DFT results

According to MACE-MPA-0 (machine-learned potential), substitutional Bi on the Sn site in suredaite (PbSnS3) (on 1 of 8 sublattice sites) (remark: doubtful: it includes the strain energy of another functional's geometry) has a substitution energy of 0.71 eV.
At the HLE16 level, Rb4CuSi2O7 (P-1) (remark: doubtful) shows a theoretical width of the largest electronic gap close to EF of 3.517 eV.
According to LDA, Li6P2Te7Se (Pm) (remark: doubtful: it includes the strain energy of another functional's geometry) has a ΔHf of -0.47 eV/atom.
At the HSE06 level, Li5PS (P4/mmm) shows a theoretical width of the largest electronic gap close to EF of 2.115 eV and a theoretical energy gap between occupied and unoccupied states of 2.115 eV.
At the HSE06 level, the (0 1 0) face of CsHgFCl2 (P2_1/m) (11.2 Å thick layer) shows a theoretical E_gap of 4.08 eV.
According to LDA, Sn2TiO4 (P4_2/mbc) (remark: doubtful: it includes the strain energy of another functional's geometry) has a ΔHf of -2.38 eV/atom.
According to SG4, MgHf4N5 (I4/m) has a mean density of states in a window of roughly ±0.4 eV centred on EF of 0.204 states/eV per atom.
According to LDA, substitutional As on the Se site (next to 1 Ca, 4 Mg and 1 Mn) in CaMg2MnSe4 (Fmmm) (on 1 of 16 sublattice sites) has a M_tot per cell of 0.997 Bohr magnetons and a largest local magnetic moment (spin contribution) of 4.309 Bohr magnetons.
At the HISS level, the (100) surface of La2Y2Ge2O (I4/mmm) (6.8 Å film) (remark: doubtful: it includes the strain energy of another functional's geometry) shows a γ_surf of 1.14 J/m^2.
At the HSE06 level, the (10-11) face of Ca4S3 (R-3m) (6.8 Å thick layer) shows a theoretical E_gap of 0.00 eV.
According to PBEsol, Zn substituting for Zr in Co2ZrSi2 (I4/mmm) (1 in 5) has a substitution energy of 3.85 eV.
At the MACE-MPA-0 (machine-learned potential) level, substitutional Mg on the Ca site in RbCaH2F (P4/mmm) (on 1 of 6 sublattice sites) shows a substitution energy of 1.03 eV.
At the r2SCAN level, the (11-20) face of LaZnAsN (R3m) (4.0 Å thick layer) shows a γ_surf of 0.78 J/m^2.
According to PBEsol, Zr2VMnGe2 (P-4m2) (remark: doubtful) has a net magnetic moment μ of 0.19 μB/atom.
At the HSE06 level, substitutional Cl on the O site (site 1 of 3) in CdGa2O4 (Ama2) (on 1 of 24 sublattice sites) shows a theoretical width of the largest electronic gap close to EF of 2.636 eV and a theoretical energy gap between occupied and unoccupied states of 0.000 eV. Measurements on undoped CdGa2O4 (Fd-3m) find a band gap of 3.5 eV (powder, diffuse reflectance).
At the AM05 level, Hf3Ni2Si2Ge2 (Cm) shows a theoretical E_gap of 0.00 eV.
At the SG4 level, the (0 1 0) face of Hf2S3 (C2/m) (21.2 Å thick layer) shows a workfunction of 3.86 eV.
According to MACE-MPA-0 (machine-learned potential), substitutional Cl on the Te site (site 1 of 6) in HgZn2Te3 (Cm) (on 1 of 18 sublattice sites) has a substitution energy of -0.64 eV.
At the MACE-MPA-0 (machine-learned potential) level, Cu substituting for Co in CoIn5 (I4/mcm) (1 in 4) shows a substitution energy of 0.06 eV.
At the PBEsol level, substitutional Ni on the Co site (8-fold site) in FeCo3Al2 (P4/mmm) (on 1 of 12 sublattice sites) (remark: doubtful: the average over energy may be far from the value at the Fermi level itself, and can even change the other way) shows a mean density of states in a window of roughly ±0.4 eV centred on EF of 0.511 states/eV per atom and a degree of spin polarisation around EF of -10.30 %.
According to PBEsol, substitutional Li on the Mg site (next to 2 Ca and 10 Mg) in CaMg14Hf (P-6m2) (on 1 of 28 sublattice sites) has a substitution energy of -0.01 eV.
At the optPBE-vdW level, substitutional Mo on the Ru site in marcasite-type RuN2 (on 1 of 8 sublattice sites) (remark: doubtful: it includes the strain energy of another functional's geometry) shows a substitution energy of -0.68 eV.
According to PBEsol, TiCo6Sn6 (P6/mmm) has a ΔHf of -0.14 eV/atom.
At the PBEsol level, the (1 0 0) face of CoAuCu4Sn6 (C2/m) (12.5 Å thick layer) shows a mean density of states in a window of roughly ±0.2 eV centred on EF of 0.567 states/eV per atom.